| crystal | space group | system | experimental value | method | remark | result |
|---|---|---|---|---|---|---|
| ordered Si₀.₃₇₅Ge₀.₆₂₅ | Pmm2 | -1.5% equibiaxial strain in (100) | - | GFN1-xTB (tight binding) | - | energy relative to the unstrained cell 4.731 meV/atom; mean in-plane stress, positive in tension -2.135 GPa |
| hafnium germanate | P4̄m2 | - | - | revPBE | - | mean electron mass 0.25 m_e |
| strontium titanium tin oxide Sr₂TiSnO₆ | I4/m | at a pressure of 8 GPa | - | DFT (PBE) | without LO-TO splitting | top optical phonon 805 cm-1 |
| ordered Hf₀.₂₅Zr₀.₇₅O₂ | Amm2 | - | - | rev-vdW-DF2 | - | calculated smallest direct gap 4.205 eV |
| SbGaS₃ | R3c | at a pressure of 0.5 GPa | - | DFT (PBEsol) | - | volume 21.4 Å³/atom |
| Ba2GaTaO6 | P4/mmm | +2.4% biaxial strain in the (100) plane, other dimensions held | - | r2SCAN meta-GGA | without LO-TO splitting | top optical phonon 666 cm-1 |
| Rb2Ca2FeO4 | C2/m | - | - | PBE+U | - | largest spin moment on one atom 3.750 μB |
| YScAlN3 | P3m1 | - | - | r2SCAN meta-GGA | - | static permittivity 38.8 |
| Hf₂ZrS₂Se₄ | - | isolated sheet | - | DFT (PBEsol) | - | electron affinity 5.11 eV |
| MgS | P63mc | +1.2% biaxial strain in the (0001) plane | unstrained MgS (Fm-3m): volume = 17.61 Å³/atom (diffraction) | DFT-LDA | - | volume 22.2 Å³/atom |
| Mo2SSe3 | - | sheet, +4% uniaxial strain along a shortest lattice vector, other dimensions held | - | Stillinger-Weber (force field) | without LO-TO splitting | top optical phonon 468 cm-1 |
| strontium titanium iron oxide Sr₂TiFeO₆ | Fm3̄m | - | - | r2SCAN meta-GGA | doubtful: the run may have ended in a false, metastable or unconverged electronic or spin state | energy of formation -2.83 eV/atom |